Ta2V3Ni (R-3m)
functional: MACE-MPA-0 (machine-learned potential)
mean atomic volume: 14.7 Å³/atom

t-HfO₂, -3.6% biaxial strain in the (001) plane
functional: BEEF-vdW
mean atomic volume: 10.8 Å³/atom
lab value: unstrained HfO2 (P21/c): volume 11.53 Å³/atom (diffraction)

Ga3Te2 (C2/m)
functional: DFT (r2SCAN)
mean atomic volume: 24.9 Å³/atom

MoZr2TiN4 (Pmm2)
functional: DFT (PBEsol)
mean atomic volume: 10.7 Å³/atom

HfMo2C3 (P-3m1)
functional: AM05
mean atomic volume: 10.7 Å³/atom

V₂Ca₂O₇ (P1̄), +1.5% uniaxial strain along [010]
functional: PET-OMat-S (machine-learned potential)
mean atomic volume: 14.0 Å³/atom

HfV2Ga4 (I4/mmm)
functional: hybrid DFT (HSE06)
mean atomic volume: 15.1 Å³/atom

Cd₅ZnMgTe₇ (Cm), at 3 GPa
functional: DFT (PBEsol)
mean atomic volume: 31.1 Å³/atom

UAg₂O₄ (I4/mmm)
functional: r2SCAN-L
mean atomic volume: 15.5 Å³/atom

PbSrF₆ (R3̄m)
functional: hybrid DFT (HSE06)
mean atomic volume: 14.8 Å³/atom
lab value: PbSrF6 (P42/mmc): volume 15.20 Å³/atom (diffraction)

L12 SnNi₃, -1.5% biaxial strain in the (001) plane
functional: HSE12
mean atomic volume: 12.2 Å³/atom
lab value: unstrained SnNi3 (Pm-3m): volume 13.03 Å³/atom (diffraction)

NaSbSe₂ (R3̄m), +1.5% biaxial strain in the (11-20) plane
functional: DFT (PBEsol)
mean atomic volume: 25.9 Å³/atom